Calculated properties

| crystal | space group | system | experiment | method | mean atomic volume [Å^3/atom] |
|---|---|---|---|---|---|
| SrNb2O5 | R3m | - | - | r²SCAN | 12.6 |
| monoclinic CoInTeO₅ | P2₁/c, monoclinic | - | - | r2SCAN+U+rVV10 | 12.0 |
| GaNbWO6 | P-1 | - | - | r²SCAN | 10.9 |
| orthorhombic vanadyl phosphate (VPO₅) | Pmmn, orthorhombic | treated as non-magnetic | VPO5 (Pnma): volume 11.87 Å³/atom (diffraction) | r²SCAN | 13.6 |
| tetragonal LiSc₃Ga₂H₄ | P4/mmm, tetragonal | - | - | r²SCAN | 12.2 |
| ZrAs2O5 | P-1 | - | - | r2SCAN+rVV10 | 14.1 |
| monoclinic Rb₂Na₂InTi₄SbTe₈ | Cm, monoclinic | - | - | r²SCAN | 30.7 |
| ThZr2Se3S3 | C2/m | - | - | r2SCAN+rVV10 | 25.2 |
| rhombohedral NiMnAl₂O₆ | R3, rhombohedral | - | - | HSE06 | 8.9 |
| monoclinic LiVO₂ | C2/m, monoclinic | - | - | r2SCAN+U | 8.9 |
| FeScTaO5 | P21 | - | - | r2SCAN+U | 12.9 |
| orthorhombic MoSe | Pmm2, orthorhombic | - | - | r2SCAN+rVV10 | 19.6 |
| monoclinic TiSiOF₆ | P2₁/c, monoclinic | - | - | r2SCAN+rVV10 | 12.7 |
| Cs4TiO4 | P-421c | - | - | r2SCAN+U | 25.8 |
| monoclinic C₃₆N₂S₅ | C2, monoclinic | - | - | r2SCAN+rVV10 | 10.8 |
| orthorhombic Rb₂CuVO₄ | Cmc2₁, orthorhombic | - | - | r²SCAN | 17.3 |